Within DFT-LDA, Rb2NaZrOF5 in I4mm is found to have an average volume per atom of 15.4 Å^3/atom.
ZnCu2SiSeSTe2 in Cm, monoclinic was studied in HSE06 hybrid DFT, where its average volume per atom equals 23.3 Å^3/atom.
Within MACE-MPA-0 (machine-learned potential), zirconium copper arsenide (Zr2CuAs4) in P-4m2, tetragonal ((001) in-plane biaxial strain of -1.5%) is found to have an average volume per atom of 18.2 Å^3/atom.
Within N12, rubidium potassium zinc oxide (RbKZnO2) in I4mm, tetragonal is found to have an average volume per atom of 21.8 Å^3/atom.
Within HSE06 hybrid DFT, ordered Zr0.5Ti1.5C in Pm, monoclinic is found to have an average volume per atom of 14.0 Å^3/atom.
In the lab, Cu2SnS3 (Cc) shows a volume of 20.06 Å³/atom (293 K, diffraction). Within HSE06 hybrid DFT, copper tin sulfide (Cu2SnS3) in Imm2, orthorhombic is found to have an average volume per atom of 20.4 Å^3/atom.
Within HSE06 hybrid DFT, intermetallic ZrCu2Ni2Ga in Imm2, orthorhombic is found to have an average volume per atom of 13.4 Å^3/atom.
AlCdSbSe in R3m, rhombohedral was studied in optB88-vdW, where its average volume per atom equals 30.0 Å^3/atom.
Within mBEEF, beryllium cadmium telluride (BeCd2Te3) in P3m1, trigonal ((0001) in-plane biaxial strain of -2.4%) is found to have an average volume per atom of 29.8 Å^3/atom.
Within HSE06 hybrid DFT, sodium germanide (Na5Ge2) in R-3m, rhombohedral is found to have an average volume per atom of 23.8 Å^3/atom.
Within CAM-B3LYP, BaCuSb in P-6m2 is found to have an average volume per atom of 30.1 Å^3/atom.
Within DFT (PBEsol), Ti3TaSi2Ge2 in Pmmm, orthorhombic is found to have an average volume per atom of 15.2 Å^3/atom.